DFT results

When Au2 O4 Sr1 (I41/a) is measured, the volume is 13.88 Å³/atom (diffraction). Within PBE, Au2 O4 Sr1 (I4_1/a) is found to have a V/N of 14.6 Å^3/atom.
Within PBEsol, Sb_Ge in half-Heusler LiAlGe (1-in-16 replacement) is found to have a density of states within about 0.4 eV of the Fermi energy of 0.095 states/eV per atom.
Within PBE, Si_As (site 1 of 3) in As3 Ga2 In2 P1 (R3m) (1-in-12 replacement) (remark: doubtful: the moment doesn't fit the electron count, so bands are partly filled on this k-mesh) is found to have a calculated HOMO-LUMO energy gap ΔE_HL of 0.000 eV.
Cu_Ni in nickel monoaluminide (NiAl) (R-3m) (in-plane biaxial strain of +1.6%, (0001) orientation (pseudocubic {111}), 1-in-16 substitution) was studied in MACE-MPA-0 (machine-learned potential), where its substitutional energy equals 0.56 eV.